* As2Te2Se (R-3m), temperature: 600, bands: hse06, carriers: holes, doping: 19: perturbation theory (r²SCAN) AMSET input high-frequency relative permittivity 33.9
* Hf2N2Cl (P-3m1, No. 164): r2SCAN minimum plasma energy over polarizations 1.56 eV, E_p,mid/E_p,max of the three principal plasma energies 1, solar absorptance α_s (flat surface) 57 %, light transmittance τ_v of a layer of thickness 10 nm under daylight illumination 86 %, localised surface plasmon Q factor (−ε_1/ε_2) for 633 nm light 0.00, spectral reflectance at 633 nm 32 %
* AlSi8As (R3m, No. 160), temperature: 300, grain: 20: r²SCAN+rVV10 r2SCAN Boltzmann-transport lattice thermal conductivity κ_l along the best-conducting direction at 300 K 79.37 W/m·K, lattice contribution to the thermal conductivity at 300 K (directional average, single isotope per element, r2SCAN + BTE) 66.30 W/m·K, proportion of heat-carrying phonon scattering due to four-phonon interactions in an r2SCAN BTE calculation at 300 K 7.1 %, phonon mean-free-path at a normalised accumulated thermal conductivity of 0.5 at 300 K (Peierls–Boltzmann equation, r²SCAN) 200.3 nm, BTE-calculated LTC along the a axis at 300 K using r2SCAN 79.37 W/m·K, phonon thermal conductivity along b at 300 K from r²SCAN Boltzmann transport calculations 79.37 W/m·K
* intermetallic ZrHg3 (Pm-3m, No. 221): r2SCAN density 13.44 g/cc, E_compound − E_competing phases 6 meV per atom, cohesive energy per atom 1.88 eV per atom, density of states at the Fermi level 0.80 per eV per atom
* Mg4Ti2Ta3N9 (magnesium titanium tantalum nitride) (C2/m, No. 12): a learned potential, on a structure that the potential relaxed and DFT didn't volume after relaxation with a machine-learning interatomic potential instead of DFT 9.92 Å³/atom, ΔE_f with both energy and relaxation from an ML potential instead of DFT -1.330 eV per atom, MLP-predicted formation energy with respect to competing phases for a structure relaxed by the MLP only, without DFT 53 meV per atom
* CaPb4Se5 (I4/mmm): r²SCAN+rVV10 density 7.38 g/cc, E_compound − E_competing phases 9 meV per atom, cohesive energy per atom 3.81 eV per atom
* marcasite-type iron diselenide (010) surface (Pnnm, No. 58), spin polarisation off: r2SCAN E_surf 1.1 J m-2
* lanthanum borate (P21/m, No. 11): a learned potential, at 300 K with vibrations, on a structure that the potential relaxed and DFT didn't volume at 300 K from a machine-learned potential including vibrational effects 12.85 Å³/atom [observed: LaBO3 (Pnma): volume = 12.39 Å³/atom (296 K, diffraction)]
* Zr6Sc2N7H (Fm-3m, No. 225): a learned potential, on a structure that the potential relaxed and DFT didn't volume after relaxation with a machine-learning interatomic potential instead of DFT 11.68 Å³/atom, ΔE_f with both energy and relaxation from an ML potential instead of DFT -1.784 eV per atom, MLP-predicted formation energy with respect to competing phases for a structure relaxed by the MLP only, without DFT 33 meV per atom
* HgP2 (Pna21), temperature: 600, bands: hse06, carriers: holes, doping: 19: AMSET without the carriers' screening of phonons (r²SCAN's bands fitted to HSE06's, with spin-orbit coupling) Seebeck coefficient calculated with AMSET at 600 K and a hole concentration of 10¹⁹ cm⁻³ 440 μV/K, (S²σ)_max for hole doping (AMSET, T = 600 K) 23.1 μW/(cm K²), maximum p-type power factor along the best axis at 600 K from AMSET 30.1 μW/(cm K²), p-type power factor anisotropy at 600 K (AMSET, best-axis peak over worst-axis value at the same doping) 2.5, maximum p-type thermoelectric figure of merit at 600 K (assumed κ_L) 0.83
* CdCu2SiS4 (Pmc21, No. 26): Boltzmann transport at a constant relaxation time (r²SCAN's bands fitted to HSE06's, with spin-orbit coupling) power factor S²σ at optimal electron doping at 600 K for a relaxation time of 10 fs 5.3 μW/(cm K²), peak thermoelectric power factor (PF) for electrons along the most favorable axis at 600 K with a constant relaxation time of 10 fs 6.8 μW/(cm K²), peak thermoelectric power factor (PF) for holes at 600 K with a constant relaxation time of 10 fs 24.9 μW/(cm K²), maximum p-type power factor along the best axis at 600 K (τ = 10 fs) 50.9 μW/(cm K²), conductivity mass for p-type doping of 10²¹ cm⁻³ at 600 K 2.38 m0, S (p-type, 10²¹ cm⁻³, 600 K, constant τ) 145 μV/K
* ScHfInN (P-6m2): r2SCAN bulk modulus B 130 GPa
* ScCoBC (P4/nmm): PBEsol calculated energy band gap 0.0 eV
* scheelite-type cerium(IV) germanate: HSE06 calculated E_g^dir 3.43 eV, calculated E_g (with SOC) 3.29 eV, density 6.45 g/cc, E_compound − E_competing phases 19 meV per atom
* arsenic(III) sulfide (P-3m1, No. 164), temperature: 600, bands: hse06, doping: 21: r²SCAN's bands fitted to HSE06's (with spin-orbit coupling) band gap E_g used in the calculation (HSE06 including spin–orbit interaction, overlap counted as negative) 1.28 eV
* AlAs3Te6 (Pm): HSEsol calculated energy band gap 0.5 eV
* CsSn2I5 (C2/m): r²SCAN+rVV10 average volume per atom 44 Å³/atom
* MgTi3N4 (magnesium titanium nitride) (Pm-3m, No. 221): r2SCAN formation enthalpy -1.7 eV per atom
* Tc2MoHf4ScO (001) surface (P4/mmm, No. 123): r2SCAN E_surf 1.4 J m-2
* Nb3Ta3Ce2Se6S6 (P-62m, No. 189): r2SCAN (remark: the magnetic order is undecided) magnetic moment per atom 0.1 μB per atom
* Ti2O3 (C2/m), spin-orbit: if heavy: anisotropic Eliashberg theory in r²SCAN anisotropic Eliashberg T_c (r2SCAN, with any spin-orbit correction) 1.7 K
* Ca2Sr3Ge2N6 (C2/c, No. 15): HSE06 formation enthalpy -0.7 eV per atom
* InBiP2S6 (R3, No. 146): r2SCAN formation enthalpy -0.4 eV per atom
* aluminium tantalate (I41md, No. 109), temperature: 300: Boltzmann equation in r²SCAN κ_l,avg (300 K, phonon BTE, r2SCAN) 10.88 W/m·K, lattice thermal conductivity along the least conductive direction at 300 K (BTE, r2SCAN) 10.58 W/m·K, max/min LTC anisotropy at 300 K (DFT-r2SCAN + BTE) 1.04, mean phonon Γ/ω at 300 K (r2SCAN BTE) 1.90 %, relative coherence contribution to the lattice thermal conductivity at 300 K (BTE, r2SCAN) 4.44 % [observed: AlTaO4 (C2/m): thermal conductivity = 3.9 W/(m K) (polycrystal, 94.5% dense, 298 K, laser flash with DSC heat capacity)]
* c-hafnia: r2SCAN formation enthalpy -3.8 eV per atom [observed: HfO2 (phase not stated): formation enthalpy = -1136 kJ/mol]
* NiGeO3 (R-3, No. 148), temperature: 300: Boltzmann equation in the hybrid HSE06 (remark: without scattering by spins) directionally averaged HSE06 κ_L at 300 K 16.8 W/m·K, LTC in the most thermally resistive direction at 300 K from the phonon Boltzmann equation at the HSE06 level 15.27 W/m·K, ratio of κ_L along the most conductive direction to that along the least conductive at 300 K (Boltzmann transport, HSE06) 1.15
* Ba2ThTe4 (Pbam), (110) surface: r²SCAN+rVV10 E_surf 0.5 J m-2
* intermetallic Re7Ir (Pmma, No. 51): r2SCAN magnetic moment per atom 0.0 μB per atom
* Sc2B2S (11-23) surface (P-6m2, No. 187): r2SCAN electron work function 3.3 eV
* CsCuAl2Te4 (Ama2): r²SCAN+rVV10 elastic shear modulus 8 GPa, Young's modulus E 21 GPa
* Ag2InGaTe2Se2 (P1): AMSET without the carriers' screening of phonons (r²SCAN's bands fitted to HSE06's, with spin-orbit coupling) relative contribution of polar optical phonons to hole scattering in the pure crystal at 900 K 90 %, p-type power factor anisotropy at 900 K (AMSET, best-axis peak over worst-axis value at the same doping) 1.4, maximum p-type power factor along the best axis at 900 K from AMSET 14.8 μW/(cm K²), AMSET electrical conductivity at 900 K for a hole concentration of 10¹⁹ cm⁻³ 18 S/cm, hole drift mobility μ computed using AMSET at a carrier density of 10¹⁹ cm⁻³ and 900 K 11 cm2/V·s
* CaMgAlSiP (P3m1): r2SCAN r2SCAN high-frequency relative permittivity 10.65